First-principles data

formula; space group; case; method; result; expt.
Fe2Pd2Ni3; C2/m; -; DFT (PBEsol); "length of lattice vector a 8.193 Å; b-axis length 3.597 Å; lattice parameter c 5.753 Å; volumetric mass density 9.906 g/cc; mean NN distance 2.512 Å; β (conventional cell) 98.09 deg"; -
half-Heusler YNiBi; -; (001)-plane biaxial strain: -1%; DFT (PBEsol); frequency of the lowest Γ-point optical mode (negative values denote imaginary frequencies) 151.9 1/cm; -
Ag8Cd; I4/mmm; -; DFT (LDA); computed band gap 0.00 eV; -
C10H4Cl5NO2S; P-1; -3% strain applied along the [001] axis; HSE06+D3(BJ); "computed direct band gap 3.328 eV; E(ε) − E(0) 0.333 meV atom⁻¹; σ_uniaxial (tensile > 0) -0.231 GPa"; -
Ni2CuAl3; P3m1; -; r2SCAN+rVV10; formation energy per atom -0.20 eV per atom; -
CaS2; Pa-3; -; r2SCAN+D3(BJ); bulk elastic modulus 51 GPa; -
LuHfTi2N4; P2/m; -; DFT (r2SCAN); formation energy per atom -1.96 eV per atom; -
PbGe3Te4; R3m; P = 3 GPa; DFT (r2SCAN); optical transition energy (median) 1.970 eV; -
Zr6RuRh; I4/mmm; (001)-plane biaxial strain: -3.6%; PET-MAD-S 1.6 (machine-learned potential); "E(ε) − E(0) 18.45 meV atom⁻¹; mean in-plane normal stress in the tension-positive convention -3.796 GPa"; -
VCu; P4/mmm; -; MACE-MPA-0 (machine-learned potential); average volume per atom 12.7 Å³/atom; -
Au2SiO3; P2_1/m; -; r2SCAN+D3(BJ); computed direct band gap 1.558 eV; -
K2HgSnS2Te2; Fmm2; -; DFT (LDA); electronic density of states near the Fermi level (within about 0.2 eV) 0.127 states/eV per atom; -
Nb3HfO8; Pmmm; -; rSCAN; electronic density of states near the Fermi level (within about 0.4 eV) 0.423 states/eV per atom; -
Ba2UMnS6; Fm-3m; +1.5% uniaxial strain along [110]; TASK; magnetization M 0.50 μB per atom; -
FeHg2SeTe2; C2/m; -; DFT (PBEsol); volumetric mass density 9.065 g/cc; -
AgS2TaO7; Cmcm; +1.6% biaxial strain in the (100) plane; rev-vdW-DF2; computed direct band gap 2.352 eV; -
Cu2CdSiSe3Te; Cm; -; MACE-MPA-0 (machine-learned potential); bulk elastic modulus 53 GPa; -
KAlSeS; P-1; P-1 order with 71% unlike pairs; hybrid DFT (HSE06); average volume per atom 29.5 Å³/atom; -
Na4KI5; R-3m; -; mBJ; reciprocal of the direction-averaged inverse hole effective mass 2.005 m_e; -
Na2PtO3; C2/m; -; DFT (PBEsol); "G_VRH 55.22 GPa; polycrystalline Young's modulus (Hill) 140.9 GPa; isotropic Poisson ratio (VRH) 0.276; longitudinal wave speed cL in a polycrystal 5.010 km/s; vt (polycrystal) 2.787 km/s"; -
IrSn4; P3_121; -; r2SCAN+rVV10; average volume per atom 23.0 Å³/atom; IrSn4 (I41/acd): volume = 22.66 Å³/atom (diffraction)
C16H12N2O8PtS4; P-1; at 8 GPa; r2SCAN+D3(BJ); computed direct band gap 1.291 eV; -
Cs2SnBrI3; I4mm; -; PET-OMat-S (machine-learned potential); average volume per atom 53.4 Å³/atom; -
MnPd2Pt9; P4/mmm; fixed MnCo2Pt9 cell; DFT (r2SCAN); bulk elastic modulus 283 GPa; -